Calculated properties

Formula; Symmetry; Theory; Remark; Result; experimental value
SnGeO4; P2/c; HSE06; -; computed minimum direct band gap 3.62 eV; -
pyrochlore La2Sn2O7; -; r²SCAN; -; "computed minimum direct band gap 3.52 eV; computed Eg^SOC 3.51 eV"; optical gap = 3.93 eV (cubic, hydrothermal powder, 13 nm crystallites, from absorption edge, UV-vis diffuse reflectance), band gap = 4.5 eV (pyrochlore)
orthorhombic Zr2TiO6; Pbcn, no. 60; r²SCAN; -; computed minimum direct band gap 3.92 eV; -
rock-salt PbTe; -; HSE06; -; computed minimum direct band gap 1.15 eV; smallest direct gap = 0.32 eV (rocksalt, 300 K)
orthorhombic LiAlSnS4; Imma, no. 74; HSE06; -; computed minimum direct band gap 1.87 eV; -
tetragonal CuInSiSe4; I-4, no. 82; HSE06; -; "computed minimum direct band gap 2.19 eV; computed Eg^SOC 2.10 eV"; -
tetragonal ZnIn2Se4; I-4, no. 82; HSE06; -; "computed minimum direct band gap 1.96 eV; computed Eg^SOC 1.82 eV; mass density 5.22 g/cm^3; energy above the convex hull of competing phases -19 meV atom⁻¹"; smallest direct gap = 1.82 eV (thiogallate, 300 K, optical), band gap = 1.82 eV, density = 5.36 g/cm³ (tetragonal, directly measured, not X-ray)
tetragonal Li2HgSnSe4; I-42m, no. 121; HSE06; -; computed minimum direct band gap 1.78 eV; Li2HgSnSe4 (Pmn21): band gap = 1.93 eV (single crystal)
trigonal Sr5Ta4O15; P-3c1, no. 165; HSE06; -; "computed minimum direct band gap 5.03 eV; mass density 7.27 g/cm^3; energy above the convex hull of competing phases -1 meV atom⁻¹"; Sr5Ta4O15 (P-3m1): band gap = 4.75 eV (powder)
monoclinic Pr2MgGeO6; P2_1/c, no. 14; HSE06; 4f levels left out; "computed minimum direct band gap 6.32 eV; computed Eg^SOC 6.19 eV"; -
monoclinic RbTlSiS3; C2/m, no. 12; HSE06; -; computed minimum direct band gap 3.50 eV; -
rhombohedral Ge5Te6; R-3, no. 148; HSE06; -; "computed minimum direct band gap 1.01 eV; mass density 5.42 g/cm^3; energy above the convex hull of competing phases 49 meV atom⁻¹"; -